Simulation summary

DFT-PBEsol run on K2CdSiSe4 (I-42m), on the lattice of Ag2CdSiSe4 finished: lowest zone-center optical phonon frequency (negative if imaginary) = -74.01 1/cm
hybrid DFT (HSE06) run on BaPt3Ni2 (P6/mmm) (remark: without LO-TO splitting) finished: highest optical phonon frequency at Γ = 257 1/cm
PET-OMAD-S (machine-learned potential) run on tetragonal Bi2Ru2ZrHf (P-4m2) (remark: without LO-TO splitting) finished: highest optical phonon frequency at Γ = 185 1/cm
MS-PBEl run on orthorhombic tantalum disilicide (Cmcm) finished: V/N = 14.9 Å³ per atom; vs experimental value: TaSi2 (P6422): volume = 14.47 Å³/atom (diffraction)
DFT-PBEsol run on rhombohedral Cu3Ag2KP2 (R-3m) finished: C33 = 19.16 GPa, C44 = 25.38 GPa, Poisson's ratio (Voigt–Reuss–Hill average) = 0.230, polycrystalline P-wave velocity = 3.272 km/s, polycrystalline transverse sound velocity = 1.939 km/s, Debye characteristic temperature from elastic data = 243.1 K
hybrid DFT (HSE06) run on cubic GaPtCr4S8 (F-43m) finished: formation enthalpy = -0.87 eV/atom
hybrid DFT (HSE06) run on tetragonal In2LaBa (P4/mmm) finished: incompressibility = 34 GPa
PET-OMat-S (machine-learned potential) run on orthorhombic KNa4I5 (Immm) finished: V/N = 37.2 Å³ per atom
DFT (r2SCAN) run on trigonal ZrLiCsF6 (P312) (remark: without LO-TO splitting) finished: highest optical phonon frequency at Γ = 576 1/cm
DFT-PBEsol run on tetragonal Ir4Mn (I4/m) (remark: not the ground state) finished: V/N = 13.5 Å³ per atom
DFT (r2SCAN) run on cubic YLaCd4 (F-43m) (remark: without LO-TO splitting) finished: highest optical phonon frequency at Γ = 172 1/cm
DFT-PBEsol run on Mg2In2IBr3Cl2 (Fmmm) finished: modulus of rigidity (Hill average) = 16.75 GPa, isotropic Young's modulus in the Voigt–Reuss–Hill (VRH) scheme = 42.61 GPa, ω_max(Γ) of the simulation cell = 342.6 1/cm, Poisson's ratio (Voigt–Reuss–Hill average) = 0.272, polycrystalline P-wave velocity = 3.559 km/s, polycrystalline transverse sound velocity = 1.992 km/s
hybrid DFT (HSE06) run on Ba3GeS4O (R3m) finished: V/N = 28.8 Å³ per atom
DD-r2SCANH run on tetragonal BaRbAs (P4/nmm) finished: calculated lowest direct band-gap energy E_dir = 1.770 eV
vdW-DF3-opt2 run on CsIO3 (R3m) finished: V/N = 19.7 Å³ per atom; vs experimental value: volume = 20.37 Å³/atom (296 K, diffraction)
DFT (r2SCAN) run on tetragonal Pd3NiRu4Si4 (I-42m) finished: total magnetic moment per atom = 0.32 μ_B/atom